Formula; Space group; System; Theory; Remark; Result; observed
TlThN; P4/nmm; -; r²SCAN; -; atomic volume 23.7 Å3/atom; -
Y15ScAu16 (211) surface; Fm-3m; -; PBEsol; -; surface energy σ 1.20 J/m^2; -
Ti2CuIn; P4/mmm; -; r2SCAN+rVV10; -; average formation energy E_f for a vacancy set 1.83 eV; -
Hf2TlC; P63/mmc; (10-10) surface; r²SCAN; -; surface energy σ 1.84 J/m^2; -
NbCo2B4; Immm; -; r²SCAN; -; total magnetic moment per atom 0.00 μ_B/atom; -
Hf6In2N; Fm-3m; -; r²SCAN; -; "rigidity modulus 46 GPa; Young's modulus 123 GPa"; -
Bi2Se3; C2/m; -; HSE06 with spin-orbit coupling; -; "offset of the lowest direct bandgap above the fundamental bandgap (HSE06 hybrid functional with spin–orbit interaction) 0.04 eV; spin–orbit lowering of the HSE06 gap Eg 0.28 eV"; -
MoCo2B4; Immm; -; r²SCAN; -; atomic volume 8.1 Å3/atom; volume 8.34 Å³/atom (diffraction)
TaFeGe; P-62m; -; r²SCAN; -; atomic volume 14.4 Å3/atom; -
MoAlGe (111) surface; F222; -; the study of adsorption in HSE06 (starting from r2SCAN's structures); on one of two sides that nearly tie; CO adsorption energy (HSE06) -1.494 eV; -
B1 BaO; -; spin polarization neglected; r²SCAN; -; "density ρ 5.98 g/cc; energy of cohesion 5.20 eV per atom"; "BaO (Fm-3m): cohesive energy 5.04 eV per atom (with the zero-point motion left in, extrapolated to 0 K, from enthalpies of formation and atomisation); BaO (halite type, Fm-3m): density 6.02 g/cm³"
InGeSe3; P-31m; -; r²SCAN; -; total magnetic moment per atom 0.00 μ_B/atom; -
alpha-CsSO2F; Pnma; -; r2SCAN+rVV10; -; CBM effective mass 4.59 m_0; -
La3YSc4O12; Pm; -; TASK; -; calculated energy difference ΔEg between the smallest direct and fundamental band gaps in TASK 0.00 eV; -
La3Ni4Ga4 (321) surface; I-43m; -; r²SCAN; -; surface energy σ 1.28 J/m^2; -
TaSb3O8; Pc; -; r²SCAN; -; atomic volume 13.3 Å3/atom; -
Ti3Pd5; P4/mmm; -; r²SCAN; -; atomic volume 15.3 Å3/atom; -
SrBi2 (10-2) surface; P21/m; -; r2SCAN+rVV10; -; electron work function 3.41 eV; -
CsTaN2 (112) surface; I-42d; -; r2SCAN+rVV10; may be polar; surface energy σ 1.77 J/m^2; -
Si24OSe47; P1; -; rev-vdW-DF2; -; formation energy from the elements -0.41 eV per atom; -
Fe3Co4Ge (110) surface; Im-3m; slab: large; the study of adsorption in BEEF-vdW (on RPBE's structures); -; standard deviation of the oxygen adsorption energy over the BEEF-vdW ensemble 0.22 eV; -
Y2Ni; C2/m; -; r²SCAN; -; atomic volume 24.5 Å3/atom; -
MnZr7O16; P1; -; r²SCAN; the magnetic order is undecided; "maximum on-site magnetic moment 2.51 μ_B; net magnetization 0.13 T; min(E_non-FM) − EFM 0.0 meV per magnetic atom"; -
LuPt2Ge; Cmcm; -; r²SCAN; -; "rigidity modulus 64 GPa; Young's modulus 170 GPa"; -